| Formula | Symmetry | Case | Functional | Remark | Computed energy band gap [eV] | experiment |
|---|---|---|---|---|---|---|
| pyrite-type ZnSe2 | - | (110) slab, film thickness 6.7 Å | GGA-PBE | - | 0.7 | - |
| tetragonal MgPb2SeTe2 | No. 107 | - | HSE06@PBE | - | 0.7 | - |
| orthorhombic Ag3Cl2Br | No. 71 | - | HSE06@PBE | - | 2.2 | - |
| akimotoite (MgSiO3) | - | (11-20) slab, film thickness 4.7 Å | GGA-PBEsol | - | 3.9 | bulk MgSiO3 (enstatite, Pbca): band gap 8.8 eV (300 K, normal-incidence specular reflectance) |
| rhombohedral GeS | No. 160 | two-dimensional (2D) nanosheet, 1 monolayer | GLLB-SC | - | 4.2 | GeS (Pnma): band gap 1.6 eV (nanostructure, 60 layers, absorption edge) |
| orthorhombic ZnHg2SeTe2 | No. 44 | (100) slab, film thickness 4.4 Å | PBE+D3(BJ) | - | 1.3 | - |
| B11 AgTi | No. 129 | (110) slab, film thickness 6.1 Å | LDA | - | 0.0 | - |
| orthorhombic Ge3Si | No. 31 | - | r²SCANh | - | 0.8 | - |
| rhombohedral BiSnSbTe4 | No. 160 | - | HSE06 | - | 0.5 | - |
| orthorhombic HfSrO3 | No. 62 | - | r²SCANh | - | 5.7 | HfSrO3 (Pnma): band gap 6.1 eV (film, spectroscopic ellipsometry) |
| AlInO3 | R3c | (11-20) surface, 5.2 Å film | r²SCAN | - | 2.1 | - |
| orthorhombic MoW2Si6 | No. 69 | (010) slab, film thickness 7.9 Å | GGA-PBE | - | 0.0 | - |
| orthorhombic InBAlAs3 | No. 44 | (100) slab, film thickness 9.6 Å | HSE06 | - | 0.0 | - |
| Nb2WVO8 | Cmm2 | (010) surface, 6.8 Å film | HSE03 | not the ground state | 0.0 | - |
| AlTaO4 | C2/m | (100) surface, 17.4 Å film | LDA | - | 3.6 | - |
| ZrSSe | P3m1 | - | HSE06@PBE | - | 1.3 | ZrSSe (P-3m1): band gap 1.46 eV (single crystal, n-type, approximate) |
| orthorhombic AlAgKF5 | No. 47 | - | HSE06@PBE | - | 5.3 | - |
| orthorhombic KO4Cl | - | (001) slab, film thickness 11.2 Å | PBE0@PBE | - | 8.2 | bulk KO4Cl (Pnma): band gap 6.0 eV (approximate value) |
| monoclinic Ni2GeSi | No. 11 | (001) slab, film thickness 5.7 Å | LDA | - | 0.0 | - |
| hcp La | - | (0001) slab, film thickness 14.9 Å | GGA-PBEsol | - | 0.0 | bulk La (Fm-3m): band gap 0 eV (a metal, no gap) |
| hexagonal FeTe | No. 194 | - | r²SCAN | - | 0.0 | - |
| rhombohedral C3Si | No. 160 | (11-20) slab, film thickness 5.7 Å | PBE0@PBE | - | 1.9 | - |
| monoclinic GaIn3Se4 | No. 6 | - | HSE03 | - | 0.9 | - |
| cubic PtLi2Sb | No. 216 | (110) slab, film thickness 4.5 Å | GGA-PBEsol | - | 0.0 | - |
| CsCl-type CeTe | - | - | HSE06 | - | 0.0 | - |
| α-InCuSe2 | - | (110) slab, film thickness 12.2 Å | PBE+D3(BJ) | - | 0.5 | bulk InCuSe2 (chalcopyrite, I-42d): band gap 1.02 eV |
| monoclinic ZrHf2Se6 | No. 12 | - | PBE+D3(BJ) | - | 0.2 | - |
| orthorhombic Au2K2GeSe4 | No. 70 | - | GGA-PBE | - | 1.3 | - |
| WTa2Si6 | - | (001) slab, t_film ≈ 13 Å, surface ∥ parent {0001}_hex | RPBE | - | 0.0 | - |
| InGaN2 | Pmc21 | - | HSE06 | - | 1.6 | In0.5Ga0.5N (alloy, wurtzite, P63mc): band gap 1.75 eV (film, 295 K, optical absorption) |
| rhombohedral BiSbTe3 | No. 160 | two-dimensional (2D) nanosheet, 1 monolayer | LDA (VWN) | - | 0.8 | - |
| tetragonal SnSiO4 | No. 82 | - | PBE+D3(BJ) | - | 3.4 | - |